Computed values

[DFT-r2SCAN] Sc2GeS (#166): atomic volume = 19.5 Å^3/atom
[r²SCAN, quasi-harmonic to first order] Ti2Si2O7 (C2/m): mean linear thermal expansion coefficient at room temperature from r2SCAN = 3.5 ppm/K, average linear thermal expansion coefficient from 300 to 1000 K calculated with r2SCAN = 4.8 ppm/K, average Grüneisen parameter at room temperature (r2SCAN) = 0.67, isochoric temperature derivative of pressure at room temperature from r2SCAN = 1.66 MPa/K
[DFT-HSE06] Zr3WN6 (zirconium tungsten nitride) (#45): calculated smallest direct band-gap energy E_g,dir = 2.42 eV
[DFT-r2SCAN] Hf3GeC(010) (#63): surface formation energy = 2.08 J m⁻²
[r²SCAN+U] Co2Ge3O8 (#31), temperature: 300 (remark: without scattering by spins): phonon thermal conductivity κ_ph in the direction where it is highest, from the Boltzmann equation with r2SCAN+U at room temperature = 13.09 W/m·K, r2SCAN+U BTE mean phonon thermal conductivity at room temperature neglecting phonon-isotope scattering = 11.00 W/m·K, lattice thermal conductivity along the a axis at room temperature from the Boltzmann transport equation with r2SCAN+U = 11.53 W/m·K, b-axis κ_L at room temperature from the phonon BTE with r2SCAN+U = 13.09 W/m·K, lattice thermal conductivity along the c axis at room temperature (BTE, r2SCAN+U) = 7.95 W/m·K
[r²SCANh] BiNbO4 (bismuth niobium oxide) (#52): atomic volume = 13.9 Å^3/atom; vs experimental value: volume = 13.83 Å³/atom (diffraction)
[DFT-r2SCAN] Mg4CuIn intermetallic (#15), (010) surface: surface formation energy = 0.61 J m⁻²
[derived from AMSET without the carriers' screening of phonons (r²SCAN's bands fitted to HSE06's, with spin-orbit coupling), and from the phonons' Boltzmann equation (r²SCAN+rVV10)] CdAlSbS (Pmn21), temperature: 300, bands: hse06, carriers: holes, doping: 19: maximum p-type thermoelectric figure of merit at room temperature (calculated κ_L) = 0.0356
[r²SCAN, with independent particles] LaScNi2Si2 (P-3m1): Im(ñ) of the film at 193 nm = 2.11, film n at 193 nm = 1.60, absorber thickness for OD = 3 at λ = 193 nm = 51 nm
[r²SCAN+rVV10] BiAs (bismuth arsenide) (#160): mass density = 8.46 g/cm³, energy relative to the most stable decomposition products = -46 meV/atom, cohesive energy per atom = 2.85 eV atom⁻¹, DOS at the Fermi level = 0.02 per eV per atom
[Boltzmann equation in r²SCAN, with Zn's mass set to 24.3] ZnGa2GeN4 (#121), temperature: 300, mass of: Zn, mass: 24.3: directionally averaged κ_L at room temperature from the r2SCAN phonon BTE with one element's mass altered = 97.62 W/m·K, phonon thermal conductivity κ_ph in the highest-κ direction at room temperature, from the Boltzmann equation with r2SCAN and a modified mass for one element = 103.06 W/m·K, lattice thermal conductivity along the least conductive direction at room temperature (BTE, r2SCAN, one element's atomic mass modified) = 94.91 W/m·K, κ_L,max/κ_L,min at room temperature (r²SCAN, BTE, mass of one element modified) = 1.09, r2SCAN BTE isotope-pure κ_ph at room temperature, averaged over directions, with one element assigned a different mass = 105.98 W/m·K, average phonon linewidth-to-frequency ratio at room temperature from the r2SCAN Boltzmann transport equation with the mass of one element modified = 0.45 %
[DFT-r2SCAN] Sc2OsSn intermetallic (#225): E_form = -0.46 eV atom⁻¹